| Compound | Symmetry | Case | Functional | Remark | Result | experiment |
|---|---|---|---|---|---|---|
| In3Ga3Al2As8 | Pm | - | DFT-PBE | doubtful: the gap is so narrow that the bands may be inverted | hole conductivity effective mass (directional harmonic mean) 0.067 mₑ | - |
| SrSnMoO6 | P312 | (11-20) surface, 5.3 Å film | DFT-PBE | - | ionization potential (IP) 6.96 eV | - |
| WVC2 | Pmm2 | B atom occupying a C lattice site (next to 4 V and 2 W), with 6.25% boron | DFT-PBE | - | cell length a 2.790 Å; b lattice parameter 2.881 Å; unit-cell parameter c 4.988 Å; average distance from the impurity site to the 6 nearest atoms 2.207 Å; ΔV/V (per-atom volumes) 0.641 % | - |
| sphalerite-type cadmium selenide | - | - | bond-order (force field) | - | mean atomic volume 27.6 Å³/atom | CdSe (P63mc): volume 28.05 Å³/atom (diffraction) |
| HfTiC | Cmmm | - | DFT-PBE | - | wavenumber of the lowest-lying optical phonon at the Brillouin zone centre (negative if imaginary) 69.13 cm-1 | - |
| GaAl3PAs3 | Cm | (010) surface plane, 4.0 Å thin film | DFT-r2SCAN | - | ionization potential (IP) 5.90 eV | - |
| cubic strontium zirconium oxide | Pm-3m | - | SevenNet-0+D3(BJ) (machine-learned potential) | - | mean atomic volume 14.6 Å³/atom | SrZrO3 (Pnma): volume 13.79 Å³/atom (diffraction) |
| TaNbN2 | Imm2 | (100) surface, 5.8 Å film | DFT (LDA) | - | WF 4.73 eV | - |
| ZrCu2Cd | Fm-3m | Pd atom occupying a Cu lattice site, substitution level 1/16 | PET-MAD-S 1.6 (machine-learned potential) | - | energy of substitution -0.75 eV | - |
| TaWO4 | I41md | (110) surface plane, 7.4 Å thin film | SevenNet-0 (machine-learned potential) | - | surface formation energy 0.97 J m⁻² | - |
| TiWV2Ge8 | C222 | - | DFT-PBE | - | ρ 8.198 g/cm³; mean nearest-neighbor separation 2.593 Å; cell length a 8.619 Å; b lattice parameter 8.715 Å; unit-cell parameter c 4.932 Å; avg. distance from Ti to its 10 NNs 2.758 Å | - |
| alpha-gallia | R-3c | (0001) surface plane, 9.0 Å thin film | PBE0@PBE | - | theoretical E_g^dir 5.463 eV | bulk Ga2O3 (α (corundum), R-3c): smallest direct gap 5.3 eV |
| molybdenum diselenide | - | nanosheet | HSE03 | - | theoretical VBM–CBM gap 1.74 eV | - |
| TaNbO5 | P21/m | (010) surface plane, 7.7 Å thin film | CHGNet 0.3.0+D3(BJ) (machine-learned potential) | - | surface formation energy 0.70 J m⁻² | - |
| CdHgZnTe3 | Imm2 | - | DFT-PBE | - | enthalpy of formation -0.35 eV per atom | - |
| Zn3SeTe2 | P3m1 | (11-20) surface, 8.4 Å film | DFT-PBEsol | - | mean nearest-neighbor separation 2.495 Å; extent of the slab's atomic coordinates along the surface normal 6.954 Å; smallest interatomic separation 2.383 Å | - |